Simulation summary

PET-OMat-S (machine-learned potential) run on Fe3PtNi2 in P4/mmm finished: bulk modulus = 172 GPa
PET-OMat-S (machine-learned potential) run on AlNi₂Ti₂Sb in #160 finished: bulk modulus = 117 GPa
r²SCAN run on B2 CoFe in #221 finished: bulk modulus = 197 GPa [observed: bulk modulus = 188 GPa (300 K)]
PET-OMAD-S (machine-learned potential) run on SnGeTe2 in P4/mmm finished: bulk modulus = 48 GPa
SevenNet-l3i5 (machine-learned potential) run on TiSc₃O₆ in #189 finished: bulk modulus = 110 GPa
PBE+D3(BJ) run on As2Sb2S3Te3 in C2/m finished: bulk modulus = 38 GPa
PBE run on full-Heusler AlFe₂Nb finished: bulk modulus = 212 GPa
PBE run on AlScSi₂O₇ in #5 finished: bulk modulus = 166 GPa
GFN1-xTB (tight binding) run on ordered Sn₀.₃₇₅Ge₀.₀₆₂₅Si₀.₅₆₂₅ in #160 finished: bulk modulus = 60 GPa
PET-OMAD-S+D3(BJ) (machine-learned potential) run on aluminum nitride in #225 finished: bulk modulus = 266 GPa [observed: bulk modulus = 295 GPa (powder, diamond anvil cell equation of state)]
PET-OMat-S (machine-learned potential) run on manganese in #225 finished: bulk modulus = 75 GPa [observed: Mn (cubic, I-43m): bulk modulus = 125 GPa (293 K, adiabatic)]
PET-OMat-S (machine-learned potential) run on ScNiZn in Cmcm finished: bulk modulus = 104 GPa
PBE run on ordered SnS₀.₅Se₀.₅ in #166 finished: bulk modulus = 51 GPa
PET-OMat-S (machine-learned potential) run on InB₃N₄ in #215 finished: bulk modulus = 254 GPa
SevenNet-l3i5 (machine-learned potential) run on Mg3Sn2O5 in I4/mmm (remark: doubtful: it relaxed to a cell whose proportions differ from the given one's by over 8%) finished: bulk modulus = 33 GPa
BLYP run on ZnMg₃N in #221 finished: bulk modulus = 74 GPa